Computed values

In the lab, unstrained MgSiO3 (enstatite, Pbca) shows a band gap of 8.8 eV (300 K, normal-incidence specular reflectance). According to DFT-PBEsol, MgSiO3 (space group #14) (+3% biaxial (100) strain at constant perpendicular cell length) has a calculated direct gap E_g,dir of 4.578 eV. At the PBEsol0 level, K3MgZn2P3O12 (space group C2) (on the lattice of K3MgZn2As3O12) shows a calculated direct gap E_g,dir of 6.578 eV. At the optB86b-vdW level, C18H12N4 (space group #2) (+3% biaxial strain parallel to (001)) shows a calculated direct gap E_g,dir of 1.725 eV. According to rev-vdW-DF2, Hf2Te3OCl4 (space group Cm) has a calculated direct gap E_g,dir of 0.981 eV. At the rSCAN level, Pb2HfSnO6 (space group P4/mmm) shows a calculated direct gap E_g,dir of 2.985 eV. According to DFT-HSE06, stillwellite-type PbBPO5 (-1.2% biaxial strain parallel to (10-10)) has a calculated direct gap E_g,dir of 6.227 eV and a median photon energy hν for optical transitions of 11.64 eV. At the DFT-r2SCAN level, Sr4Ga6O12S (space group I-43m) shows a calculated direct gap E_g,dir of 3.050 eV. At the N12-SX level, C2Cl3N (space group #36) (under 3 GPa) shows a calculated direct gap E_g,dir of 6.032 eV. At the DD-RSH-CAM level, C14H14N4O6 (space group #2) (under 0.5 GPa) shows a calculated direct gap E_g,dir of 6.019 eV. According to DFT-HSE06, In5P2N2Sb (space group C2) has a calculated direct gap E_g,dir of 0.155 eV. According to DFT-HSE06, Te2SeSO8 (space group #8) has a calculated direct gap E_g,dir of 4.347 eV. At the GW (G₀W₀@PBEsol) level, InGa3Al2N6 (space group #21) (-1% biaxial strain parallel to (001)) shows a calculated direct gap E_g,dir of 2.984 eV. At the r2SCAN+rVV10 level, C4H16B5NO11 (space group P1) (-0.75% biaxial strain in the (001) plane) (remark: doubtful: the cell isn't fully relaxed) shows a calculated direct gap E_g,dir of 6.029 eV. At the sX-LDA level, C6H14F2N2O10Sn2 (space group #2) (under 2 GPa) shows a calculated direct gap E_g,dir of 3.495 eV and a hole effective mass (harmonic mean over directions) of 2.183 m₀. At the DFT-HSE06 level, Sr2HfSe4 (space group I4/mmm) (on the lattice of Ba2HfSe4) shows a calculated direct gap E_g,dir of 1.424 eV. According to DD-r2SCANH, BeCd6S7 (space group #146) has a calculated direct gap E_g,dir of 2.816 eV. According to GW (G₀W₀@r2SCAN), V2MoO8 (space group Cmm2) has a calculated direct gap E_g,dir of 2.500 eV. As measured, InAs (wurtzite, P63mc) has a band gap of 0.44 eV (nanostructure, 300 K, polarized photocurrent spectroscopy). According to DFT-HSE06, wurtzite InAs (space group #186) (uniaxially strained by +3% along [0001], zero transverse strain) has a calculated direct gap E_g,dir of 0.233 eV. According to DFT-HSE06, HfTi3O8 (space group #71) (+1.6% [100] uniaxial strain) has a calculated direct gap E_g,dir of 3.750 eV, a hole effective mass (harmonic mean over directions) of 1.948 m₀, a total energy per atom referenced to zero strain of 3.476 meV atom⁻¹ and a uniaxial stress (+ tensile, − compressive) of 6.358 GPa. At the r2SCAN+rVV10 level, TiS2 (space group #166) shows a calculated direct gap E_g,dir of 0.603 eV. According to DFT-PBEsol, LiLa2TaO6 (space group P21/c) (at 6 GPa) has a calculated direct gap E_g,dir of 3.933 eV. When unstrained In2S3 (β, I41/amd) is measured, the smallest direct gap is 2.0 eV (300 K, optical). According to TPSS, In2S3 (space group #9) (-3% [010] uniaxial strain) has a calculated direct gap E_g,dir of 1.944 eV. At the DFT-PBEsol level, Ba2PbTe3 (space group #164) (+1% biaxial strain parallel to (0001)) shows a calculated direct gap E_g,dir of 1.547 eV. According to optB88-vdW, PbCd6S7 (space group R3m) has a calculated direct gap E_g,dir of 1.242 eV.